Computed values

orthorhombic ZnCd2MgS4 [Pmmm], at a pressure of 3 GPa | DFT-r2SCAN | cell volume per atom: 18 Å³/atom
AlB2-type VB2 [P6/mmm] | PET-OMat-S (machine-learned potential) | bulk modulus B_0: 275 GPa [experiment: bulk modulus = 262 GPa (high-pressure X-ray diffraction)]
hexagonal GaInLu2O6 [P-6m2] | DFT-HSE06 | computed minimum direct band gap: 3.938 eV
tetragonal Ni6Pt5Mn [P4/mmm], ε_biax = -2% in the (001) plane | DFT-PBEsol | electronic DOS in a window of about ±0.4 eV centered on the Fermi energy: 1.443 states/eV per atom | spin polarisation in the vicinity of the Fermi level: -20.42 % | largest atomic spin magnetic moment: 3.267 μB | energy relative to the unstrained structure: 8.400 meV atom⁻¹ | average in-plane normal stress (+ tensile, − compressive): -5.790 GPa
rhombohedral VZrCSi [R3m] | DFT-r2SCAN | total magnetic moment per atom: 0.2 μB per atom
orthorhombic ZnCuMg [Imma], +3% [100] uniaxial strain | DFT-PBEsol | longest Mg–neighbour distance in the first coordination sphere: 3.101 Å | average strain perpendicular to the loading direction: -0.573 %
cubic CsPbBr3 [Pm-3m], -3% uniaxial strain along [110] | PET-MAD-S 1.6 (machine-learned potential) | energy relative to the unstrained structure: 1.904 meV atom⁻¹ | uniaxial tensile stress (negative in compression): -0.486 GPa
orthorhombic GaIn2PAs2 [Imm2] | DFT-PBE (remark: without LO-TO splitting) | highest Γ-point phonon frequency: 307 1/cm